DFT results

When C10H7N3 (P-1) is measured, the volume is 10.56 Å³/atom (293 K, diffraction).
Task: estimate the PET-MAD-S 1.6+D3(BJ) (machine-learned potential) result for C10H7N3 (P-1).
Answer: atomic volume 10.3 Å³ per atom

Task: estimate the GGA-PBEsol result for Li3Y3Pd2PtSi3 (Imm2).
Answer: ΔHf -0.78 eV per atom